DFT results

Q: What does GGA-PBEsol give for NbCd₃ intermetallic [Pm3̄m, no. 221]?
A: The formation enthalpy is 0.10 eV atom⁻¹.

Q: What does r2SCAN+rVV10 give for Au₂InGa₂Sn intermetallic [P4̄m2, no. 115]?
A: The formation enthalpy is -0.18 eV atom⁻¹.

Task: estimate the r2SCAN+rVV10 result for strontium palladium oxide (SrPd₃O₄) [Pm3̄n, no. 223].
Answer: formation enthalpy -1.36 eV atom⁻¹

Task: estimate the r²SCAN result for Cs₃YAs₂O₇ [P3m1, no. 156].
Answer: EST (hole) 1.18 eV and hole polaron level depth (ε_pol − E_VBM) 2.57 eV

Q: What does r²SCAN give for Ca2Ru3IrSi4 [P42/mcm]?
A: The formation enthalpy is -0.86 eV atom⁻¹.

Q: What does r²SCAN give for lithium magnesium manganese hydride (LiMg₂MnH₆) [Fm3̄m, no. 225]?
A: The formation enthalpy is -0.26 eV atom⁻¹.

Q: What does r²SCAN give for a (211) slab of CsCl-type ThTe?
A: The γ_surf is 1.01 J m-2.

Task: estimate the RPBE adsorption energies and vibrations in a desorption rate by detailed balance result for a stack of Pt₃Sn on ruthenium on platinum (111) at 150 °C under a strain of −2%.
Answer: desorption temperature T_des 189 K

Q: What does r²SCAN give for Ti4N5 [I4/m]?
A: The magnetization M is 0.00 μB/atom.

Task: estimate the HSE result for GaBa₂SbO₆ [Fm3̄m, no. 225].
Answer: calculated direct band gap 2.10 eV

Task: estimate the r²SCAN result for barytocalcite BaCaC₂O₆.
Answer: mean atomic volume 13.3 A^3/atom
Measurements on it find a volume of 13.32 Å³/atom (diffraction).

Q: What does r2SCAN+rVV10 give for the (0001) surface of CsPd2Pb3 [P-6m2]?
A: The γ_surf is 0.21 J m-2.

Q: What does VASP (PBE, half hole) give for the oxygen-bridged silicon dimer terminated by H₂N– (left) and –F (right) at a strain of +0.5%?
A: The Si 2p binding energy shift of the left atom is 1.37 eV and the ΔBE(Si 2p, right atom) is 1.99 eV.

Q: What does HSE give for W₂O₅Cl₂ [Fmm2, no. 42]?
A: The calculated band gap is 3.21 eV.

Q: What does our DFT code (r2SCAN) give for ZnTe with 10^19.4 lithium dopant atoms per cubic centimetre, synthesized at 300 °C with the anion share set to 1 (remark: in holes, at the solubility limit)?
A: The log₁₀(doping limit/cm⁻³) is 19.34.

Task: estimate the r²SCAN result for vanadium boride (V₂B₃) [Cmcm, no. 63].
Answer: density 5.42 g/cm3, energy relative to the most stable decomposition products -3 meV atom⁻¹, atomization energy per atom 6.43 eV atom⁻¹ and D(EF) 0.39 per eV per atom

Q: What does r²SCAN give for Pd₄Tl intermetallic [I4/m, no. 87]?
A: The magnetization M is 0.00 μB/atom.

Task: estimate the r²SCAN result for Li3YSb2 [P-3m1].
Answer: magnetization M 0.00 μB/atom

Q: What does r²SCAN give for perovskite-type Rh₃EuB?
A: The mean atomic volume is 15.0 A^3/atom.
When it is measured, the volume is 14.69 Å³/atom (diffraction).

Task: estimate the r2SCAN+rVV10 result for BiCuTe2 [P-3m1].
Answer: density 7.58 g/cm3, energy relative to the most stable decomposition products 44 meV atom⁻¹ and atomization energy per atom 3.07 eV atom⁻¹

Task: estimate the HSE result for delafossite CuSmO₂ (remark: 4f levels left out).
Answer: calculated band gap 3.80 eV

Task: estimate the r²SCAN result for Y3NiGa [C2/m].
Answer: density 5.40 g/cm3, energy relative to the most stable decomposition products 42 meV atom⁻¹, atomization energy per atom 4.41 eV atom⁻¹ and D(EF) 0.68 per eV per atom

Task: estimate the r2SCAN+rVV10 result for BaPo [Fm3̄m, no. 225].
Answer: density 6.30 g/cm3, energy relative to the most stable decomposition products -278 meV atom⁻¹ and atomization energy per atom 4.20 eV atom⁻¹
Experimentally, BaPo (Fm-3m) has a density of 6.3 g/cm³ (halite type).

Q: What does r2SCAN+rVV10 give for silver gold telluride (AgAuTe₂) [P4/mmm, no. 123]?
A: The mean atomic volume is 23.9 A^3/atom.